When Ca₂Ni₃O₈ (No. 12) is calculated with HSE06, the theoretical direct band gap is 2.71 eV. When Cd₂SnGeP₄ (No. 82) is calculated with r2SCANh, the theoretical direct band gap is 1.53 eV, the theoretical SOC-corrected band gap is 1.53 eV, the ρ_calc is 4.71 g/cm^3 and the energy above the convex hull of competing phases is 4 meV per atom. We ran HSE06 on ZnGeO₃ ilmenite and found that its theoretical direct band gap is 4.68 eV and its theoretical SOC-corrected band gap is 4.49 eV. In the lab, HfNiSn (F-43m) shows a band gap of 0.22 eV (half-Heusler, approximate, undoped). When half-Heusler HfNiSn (No. 216) is calculated with HSE06, the theoretical direct band gap is 1.49 eV and the theoretical SOC-corrected band gap is 0.40 eV. Experimentally, CsBiS2 (P21/c) has a band gap of 1.43 eV (β, CsSbS2 type). We ran HSE06 on beta-CsBiS2 (P21/c) and found that its theoretical direct band gap is 2.53 eV. Experiment gives SnTe (Fm-3m) a band gap of 0.18 eV (NaCl type, at L) and a band gap of 0.3 eV (rock-salt, 0 K, direct). When NaCl-type SnTe is calculated with HSE06, the theoretical direct band gap is 0.25 eV and the theoretical SOC-corrected band gap is 0.00 eV. As measured, Dy2O3 (Ia-3) has a band gap of 4.8 eV. When Dy₂O₃ (No. 206) is calculated with HSE06 (remark: 4f levels left out), the theoretical direct band gap is 5.50 eV. We ran HSE06 on AgHg₂GaS₄ (No. 121) and found that its theoretical direct band gap is 1.19 eV and its theoretical SOC-corrected band gap is 1.18 eV. We ran HSE06 on CsNdZnTe₃ (No. 63) (remark: 4f levels left out) and found that its theoretical direct band gap is 2.12 eV and its theoretical SOC-corrected band gap is 1.89 eV. We ran HSE06 on Ag2HgSiSe4 (I-42m) and found that its theoretical direct band gap is 0.99 eV. We ran HSE06 on triclinic KGdMo₂O₈ and found that its theoretical direct band gap is 4.92 eV. We ran r2SCANh on Ag₂BeSnTe₄ (No. 121) and found that its theoretical direct band gap is 0.39 eV, its ρ_calc is 5.87 g/cm^3 and its energy above the convex hull of competing phases is 29 meV per atom. When Cs₂SiS₃ (No. 12) is calculated with HSE06, the theoretical direct band gap is 4.11 eV. When PbBi2Se4 (R-3m) is measured, the band gap is 0.32 eV. When PbBi₂Se₄ (No. 166) is calculated with HSE06, the theoretical direct band gap is 0.90 eV. When SrF2 (Fm-3m) is measured, the density is 4.277 g/cm³ (fluorite, 298 K, X-ray). When cubic SrF₂ (No. 225) is calculated with r2SCAN0, the theoretical direct band gap is 10.31 eV, the theoretical SOC-corrected band gap is 10.22 eV, the ρ_calc is 4.35 g/cm^3 and the energy above the convex hull of competing phases is -965 meV per atom. We ran HSE06 on Bi2Ge3O9 (P63/m) and found that its theoretical direct band gap is 4.68 eV, its ρ_calc is 6.00 g/cm^3 and its energy above the convex hull of competing phases is 5 meV per atom. When Ga₃AlP₄ (No. 121) is calculated with HSE06, the theoretical direct band gap is 2.30 eV and the theoretical SOC-corrected band gap is 2.25 eV. We ran r2SCAN+rVV10 on KAg3Te2 (P-1) (no spin) and found that its theoretical direct band gap is 0.64 eV. As measured, Cu2MgSnS4 (I-4) has a band gap of 1.55 eV (film, optical absorption). We ran HSE06 on Cu2MgSnS4 (I-4) and found that its theoretical direct band gap is 1.51 eV and its theoretical SOC-corrected band gap is 1.51 eV. When Bi₆MoO₁₂ (No. 148) is calculated with HSE06, the theoretical direct band gap is 2.98 eV and the theoretical SOC-corrected band gap is 2.44 eV. When TlO(OH) (No. 62) is calculated with r²SCAN, the theoretical direct band gap is 0.53 eV. When Zn₂GaO₂N (No. 186) is calculated with HSE06, the theoretical direct band gap is 2.46 eV, the theoretical SOC-corrected band gap is 2.45 eV, the ρ_calc is 5.82 g/cm^3 and the energy above the convex hull of competing phases is 4 meV per atom. When SrZnSe₂ (No. 122) is calculated with HSE06, the theoretical direct band gap is 2.20 eV. We ran HSE06 on HfSnO₄ (No. 13) and found that its theoretical direct band gap is 5.25 eV and its theoretical SOC-corrected band gap is 5.21 eV. When barite-type BaMnO₄ is calculated with HSE06, the theoretical direct band gap is 1.82 eV. We ran HSE06 on MgHgSe₂ (No. 122) and found that its theoretical direct band gap is 1.65 eV and its theoretical SOC-corrected band gap is 1.54 eV. When Cu₂HgSiTeS₃ (No. 8) is calculated with HSE06, the theoretical direct band gap is 1.34 eV, the ρ_calc is 5.58 g/cm^3 and the energy above the convex hull of competing phases is 82 meV per atom. When Ga(NO₂)(NO₃)₄ (No. 5) is calculated with r2SCAN+rVV10, the theoretical direct band gap is 2.20 eV. We ran HSE06 on Ga₄SnSb₂Se (No. 121) and found that its theoretical direct band gap is 0.67 eV. As measured, SrHfO3 (Pnma) has a band gap of 6.1 eV (film, spectroscopic ellipsometry). We ran HSE06 on SrHfO₃ (No. 63) and found that its theoretical direct band gap is 5.66 eV. When Cs3Ca2F7 (I4/mmm) is calculated with HSE06, the theoretical direct band gap is 8.59 eV. We ran HSE06 on Bi₅TiNbWO₁₅ (No. 9) and found that its theoretical direct band gap is 3.33 eV and its theoretical SOC-corrected band gap is 3.12 eV.